BiAsSe3, neutral As-on-Se antisite (next to 3 As and 3 Bi) in a sheet, 45-atom cell by HSE -> work function 6.05 eV
Bi₂Te₃, neutral Bi vacancy (6-fold site) in a sheet, 30-atom cell by r2SCAN+D3(BJ) (remark: doubtful) -> work function 4.05 eV
SnZnS₂ (space group Cm, No. 8), 2D sheet, 1 layer by MS-PBEl (remark: doubtful) -> electron affinity 3.84 eV
TiW₅Cu₂ (space group P4̄m2, No. 115) by BEEF-vdW -> density of states within about 0.4 eV of the Fermi level 1.028 states/eV per atom
InSe (space group R-3m) by evGW0@PBEsol -> theoretical band gap 1.11 eV [experimental value: InSe (R3m): band gap 1.35 eV (at an unstated temperature, from exciton peaks in transmission)]
HfTiCu₂Ge₄ (space group P4mm, No. 99), Zr replacing Ti, 1 in 4 by r²SCAN -> density of states within about 0.4 eV of the Fermi level 0.385 states/eV per atom
Ti₃Cu₄Al₂ (space group P3̄m1, No. 164), (112̄0) surface plane, 4.2 Å film by GGA-PBEsol -> theoretical band gap 0.00 eV
In₅Te₂SeS₂ (space group C2/m, No. 12) by r2SCAN+SOC -> density of states within about 0.4 eV of the Fermi level 0.386 states/eV per atom
Sn₃Ge₈Si (space group Pmm2, No. 25), P replacing Sn (next to 2 Si and 2 Sn), 1 in 12 by r²SCAN -> lattice constant a 4.124 Å, lattice constant b 4.161 Å, lattice constant c 17.64 Å, mean distance from the doped site to its 4 nearest neighbours 2.494 Å, change in volume per atom -1.052 %
Hf₃Zr₆N (space group Cmc2₁, No. 36) by HSE (remark: doubtful: it includes the strain energy of another functional's geometry) -> formation energy -0.41 eV per atom
Ni₂VPO₇ (space group Cm, No. 8) by DD-r2SCANH -> theoretical widest gap near the Fermi level 3.824 eV, theoretical gap between filled and empty levels 3.824 eV, largest spin moment on one atom 1.765 μB
ordered Mg₀.₂₅Zn₀.₇₅O (space group Cmmm, No. 65), neutral Zn antisite on the Mg site, 32-atom cell, from the pure elements by AM05 (remark: doubtful: it includes the strain energy of another functional's geometry) -> formation energy 2.71 eV
MnGa₅ (space group I4/mcm, No. 140) by WC -> density of states within about 0.4 eV of the Fermi level 0.591 states/eV per atom, spin polarisation near the Fermi level -36.97 %, largest spin moment on one atom 2.073 μB
reidite (ZrSiO₄) (space group I4₁/a, No. 88), Zn replacing Si, 1 in 8 by r²SCAN -> substitution energy 8.40 eV
ScRuGa (space group P6̄2m, No. 189), neutral Ga antisite on the Sc site, 27-atom cell by GGA-PBEsol -> density of states within about 0.4 eV of the Fermi level 0.530 states/eV per atom
SrIn₂SnO₆ (space group R3̄, No. 148) by GGA-PBEsol -> elastic constant C33 117.0 GPa, elastic constant C44 30.50 GPa, Poisson's ratio (Hill average) 0.278, longitudinal speed of sound in a polycrystal 5.256 km/s, transverse speed of sound in a polycrystal 2.914 km/s, elastic Debye temperature 387.8 K